[PBEsol] chalcopyrite ZnSnP2, (100) biaxial strain, ε = +2.4%: lowest q = 0 optical phonon frequency ν_opt (minus sign if imaginary) = 81.12 cm⁻¹, direction-averaged lattice contribution to the thermal conductivity at 300 K = 33.91 W/m-K, κ_lat ⊥ c at 300 K = 33.05 W/m-K, c-axis lattice thermal conductivity at 300 K = 35.64 W/m-K, mean phonon thermal conductivity κ_ph at 300 K, excluding phonon-isotope scattering = 38.58 W/m-K; vs experiment: unstrained ZnSnP2 (I-42d): thermal conductivity 4.2 W/(m K) (polycrystal, 300 K, flash thermal diffusivity)
[PBEsol] HfZrGe2O8 (Cm), at 10 GPa: lowest q = 0 optical phonon frequency ν_opt (minus sign if imaginary) = 83.78 cm⁻¹, mean electronic dielectric constant ε_∞ = 4.191, isotropically averaged refractive index n(λ → ∞) = 2.047
[r2SCAN] scheelite CaWO4, +2.25% [110]/[001] shear strain: lowest q = 0 optical phonon frequency ν_opt (minus sign if imaginary) = 84.46 cm⁻¹
[HSE06] Co2AlSi2 (P-3m1), +3% biaxial strain in the (0001) plane, other dimensions held: lowest q = 0 optical phonon frequency ν_opt (minus sign if imaginary) = 192.7 cm⁻¹